Calculated properties

orthorhombic AgAuS (space group Cmcm, No. 63) was studied in SevenNet-0 (machine-learned potential), where its ΔE_f equals 0.04 eV atom⁻¹.
Within r²SCAN, orthorhombic YAl2N3 (space group Cmcm, No. 63) is found to have a ΔE_f of -1.26 eV atom⁻¹.
Within SevenNet-l3i5 (machine-learned potential), MgZnO2 (space group Pmn21) is found to have a V/N of 12.3 Å^3/atom.
trigonal NbWZr2Se8 (space group P3m1, No. 156) (at 6 GPa) was studied in GGA-PBE, where its density of electronic states g(E) within roughly 0.4 eV on either side of the Fermi level equals 0.402 states/eV per atom.
Cr2MnSb3 (space group P-3m1) (+1% biaxial strain in the (0001) plane) was studied in SevenNet-l3i5 (machine-learned potential), where its strain-induced change in total energy equals 1.244 meV per atom and its mean biaxial stress (tension positive) equals 1.016 GPa.
Within PET-OMAD-S (machine-learned potential), B20 CoSi (space group P213) is found to have a G_Hill of 120.0 GPa, a Hill Young's modulus E_H of 305.8 GPa, an elastic constant C11 of 380.4 GPa, an elastic constant C12 of 148.9 GPa, an elastic constant C44 of 122.9 GPa and a ν_H of 0.275. When it is measured, the C11 is 354.3 GPa (single crystal, 6.5 K, sound velocities), the C12 is 131.3 GPa (single crystal, 300 K) and the C44 is 115.9 GPa (single crystal, 300 K).
L12 TiPt3 (+1.2% biaxial strain in the (001) plane) was studied in r²SCAN, where its mass per unit volume equals 17.20 g cm⁻³, its mean nearest-neighbour distance equals 2.774 angstrom, its shortest Ti–neighbor distance in the first coordination shell equals 2.774 angstrom, its maximum distance from Ti to its first-shell neighbors equals 2.808 angstrom and its perpendicular strain ε_⊥ along the (001) normal equals -1.290 %.
Within PBE+D3(BJ), trigonal TiSnS3Se (space group P3m1, No. 156) is found to have a ΔE_f of -0.69 eV atom⁻¹.